Task: estimate the DFT (r2SCAN) result for AgAsSeO6 (P312).
Answer: electron mass (in the ab plane) 0.35 m_e and electron mass (along c) 0.53 m_e

Q: What does hybrid DFT (HSE06) give for CsBiBe₂Br₈ (No. 148)?
A: The theoretical least direct gap is 3.80 eV, the theoretical band gap with spin-orbit coupling is 2.52 eV and the theoretical least direct gap with spin-orbit coupling is 2.52 eV.

Task: estimate the DFT (r2SCAN) result for LaRuPd₂Al₄ (No. 166).
Answer: colour CIELAB (L*) 76, colour CIELAB (a*) -6, colour CIELAB (b*) 6 and colour CIELAB (C*) 8

Task: estimate the r²SCAN+rVV10 result for In₂Zr₃Te₆ (No. 12).
Answer: energy of formation -0.81 eV/atom

Q: What does r²SCAN+rVV10 give for BaTcO₄Br (No. 12)?
A: The electrons per atom (filled shells, Br 4p) is 5.8 and the band centre from the valence band top (filled shells, Br 4p) is -0.78 eV.

Q: What does r²SCAN+rVV10 give for BeS (No. 164)?
A: The bulk modulus is 42 GPa.
Experiment gives BeS (F-43m) a bulk modulus of 105 GPa.

Task: estimate the DFT (r2SCAN) result for Fr2KAm2Si4O14 (Cmmm).
Answer: magnetisation 0.28 T and spin polarisation at Fermi level 100 %

Q: What does DFT (r2SCAN) give for Sr₆Ag₅In (No. 71)?
A: The volume is 30.3 Å³/atom.

Task: estimate the DFT (r2SCAN) result for Mg₂Ni₆N (No. 225).
Answer: log moment slope with log volume 1.28 and hydrostatic bulk modulus 168 GPa

Task: estimate the r²SCAN+rVV10 shifted to the HSE06 gap result for C₁₀H₇Br₅O (No. 2).
Answer: onset of direct absorption at 1 per μm 4.27 eV, theoretical onset above band gap 0.10 eV, onset of direct absorption at 10 per μm 4.33 eV, direct absorption at 589 nm 0.00 per μm and efficiency of an ideal solar cell 0.5 μm thick by direct absorption 0.0 %

Task: estimate the r²SCAN+rVV10 result for CsHgPu2Cl8 (P2/m).
Answer: sizes of spin moments (with spin-orbit coupling, Pu) 4.08 μB

Q: What does GW (G₀W₀@r²SCAN) give for β-AgVO₃ (No. 8)?
A: The theoretical least direct gap is 2.77 eV, the quasiparticle weight at valence top is 0.71, the quasiparticle weight at conduction bottom is 0.70, the theoretical band gap with spin-orbit coupling is 2.73 eV and the theoretical least direct gap with spin-orbit coupling is 2.75 eV.